1. hexagonal ScCd3 [P63/mmc]: r2SCAN meta-GGA bulk modulus B0 70 GPa
2. rhombohedral YNb4N3 [R-3m]: r2SCAN meta-GGA bulk modulus B0 235 GPa
3. hexagonal V3Cr3BP2 [P-62m]: r2SCAN meta-GGA bulk modulus B0 226 GPa
4. hexagonal Ti3Ru3AlGe2 [P-62m]: r2SCAN meta-GGA bulk modulus B0 196 GPa
5. Ti2AlC MAX phase: r2SCAN meta-GGA bulk modulus B0 147 GPa; vs experimental value: bulk modulus 139.6 GPa (polycrystal, 298 K, resonant ultrasound spectroscopy)
6. L21 Ni2FeAl: r2SCAN meta-GGA bulk modulus B0 182 GPa
7. marcasite lithium superoxide [Pnnm]: r2SCAN+rVV10 bulk modulus B0 58 GPa
8. tetragonal LuAg4 [I4/m]: GGA-PBE bulk modulus B0 87 GPa
9. monoclinic Rb3CuAu2Bi2 [C2/m]: r2SCAN+rVV10 bulk modulus B0 21 GPa
10. orthorhombic RbSi3As3 [Cmc21], no spin: r2SCAN meta-GGA bulk modulus B0 28 GPa
11. cubic MnBe2 [Fd-3m]: r2SCAN meta-GGA bulk modulus B0 107 GPa
12. tetragonal Ag2AuIn5Bi [I-4m2]: r2SCAN meta-GGA bulk modulus B0 60 GPa
13. NaCl-type thulium phosphide: GGA-PBE bulk modulus B0 91 GPa
14. cubic ScTiBe4 [F-43m]: GGA-PBE bulk modulus B0 104 GPa
15. PtPb2 [Fm-3m]: r2SCAN meta-GGA bulk modulus B0 80 GPa
16. orthorhombic Ca3AsN: r2SCAN+rVV10 bulk modulus B0 67 GPa
17. Cr3FeB2 [Fdd2]: GGA-PBE bulk modulus B0 293 GPa
18. orthorhombic Sr2MnAlO5 [Ima2]: r2SCAN meta-GGA bulk modulus B0 131 GPa
19. Rh2O3(II)-type iron(III) oxide: r2SCAN+U bulk modulus B0 215 GPa; vs experimental value: Fe2O3 (corundum type (alpha), R-3c): bulk modulus 202.7 GPa (ceramic, ultrasonic)
20. rock-salt LiBr [Fm-3m]: r2SCAN meta-GGA bulk modulus B0 28 GPa; vs experimental value: bulk modulus 23.8 GPa (rocksalt, 293 K)
21. orthorhombic Rb2MnTe2 [Ibam]: r2SCAN+rVV10 bulk modulus B0 19 GPa
22. monoclinic CsRb2GaO3 [C2/m]: r2SCAN+rVV10 bulk modulus B0 43 GPa
23. rhombohedral Sc2Be15Zn2 [R-3m]: GGA-PBE bulk modulus B0 113 GPa
24. MnAs2O6 [P-31m]: r2SCAN+U bulk modulus B0 153 GPa
25. monoclinic NaMn2AlO6 [C2/m]: r2SCAN+rVV10 bulk modulus B0 90 GPa
26. tetragonal ReAlSi [P4/nmm]: r2SCAN meta-GGA bulk modulus B0 223 GPa
27. LiAl2SbO6 [Pmn21]: r2SCAN meta-GGA bulk modulus B0 183 GPa
28. hexagonal TiFeP [P-62m]: r2SCAN meta-GGA bulk modulus B0 185 GPa
29. C14 FeBe2 [P63/mmc], no spin: r2SCAN meta-GGA bulk modulus B0 197 GPa
30. monoclinic gadolinium borate [P21/m]: r2SCAN meta-GGA bulk modulus B0 123 GPa; vs experimental value: GdBO3 (monoclinic pseudo-vaterite, C2/c): bulk modulus 170 GPa (nanostructure, 300 K, synchrotron powder XRD in diamond anvil cell)
31. tetragonal La2B7C [P4bm], no spin: GGA-PBE bulk modulus B0 182 GPa
32. Na2PtC2 [P-3m1]: r2SCAN+rVV10 bulk modulus B0 58 GPa